{"compound": "MoKS2", "space_group": "P-1, No. 2", "system": "+1% strain applied along the [100] axis", "method": "HSE03", "calculated direct band gap [eV]": 1.256}
{"compound": "BiNb2TaO10", "space_group": "Amm2, No. 38", "system": "in the TaNb2VO10 lattice", "method": "optB88-vdW", "calculated direct band gap [eV]": 1.919}
{"compound": "BiAlSr2O6", "space_group": "Fm-3m, No. 225", "system": "9 GPa", "method": "LDA", "calculated direct band gap [eV]": 0.713}
{"compound": "MoTiNa2O6", "space_group": "R3, No. 146", "method": "GW (G0W0 from PBE)", "calculated direct band gap [eV]": 3.293}
{"compound": "chalcopyrite zinc germanium arsenide", "system": "ε_biax = -1.5% in the (110) plane, all other strains zero", "measured": "unstrained ZnGeAs2 (I-42d): band gap 1.15 eV", "method": "HSE06@PBE", "calculated direct band gap [eV]": 1.105}
{"compound": "Al7GaN8", "space_group": "P3m1, No. 156", "system": "-2.25% isotropic strain within the (0001) plane", "method": "PBE", "calculated direct band gap [eV]": 3.405}
{"compound": "Sn2Ge3SiN8", "space_group": "Cm, No. 8", "system": "+0.5% isotropic strain within the (001) plane", "method": "PBEsol", "calculated direct band gap [eV]": 1.091}
{"compound": "In2SeS", "system": "atomically thin sheet, under an in-plane biaxial strain of +2.4%", "method": "HSE06", "calculated direct band gap [eV]": 2.348}